First-principles data

With r²SCAN+U, we obtain for Mo2La5O12 (space group No. 5) an atomic volume of 16 Å³/atom. With r²SCAN+U, we obtain for Ta4Cu2O11 (space group No. 5) an atomic volume of 12 Å³/atom. With r²SCAN, we obtain for Li2O2 (space group No. 187) an atomic volume of 8 Å³/atom. When Li2O2 (P63/mmc) is measured, the volume is 8.47 Å³/atom (diffraction). With r²SCAN+U+rVV10, we obtain for TiNa2Cl6 (space group No. 164) an atomic volume of 24 Å³/atom.